Computed values

## InB5P6 in Amm2
PBE+D3(BJ) results
volume: 16.9 Å³/atom

## murdochite-type Ni6MnO8 in Fm-3m, no. 225
DFT-PBE results
remark: not the ground state
lattice constant a: 8.397 Å
density: 6.004 g/cm³
mean distance to the nearest neighbour: 2.011 Å
experiment: a = 8.32 Å (diffraction)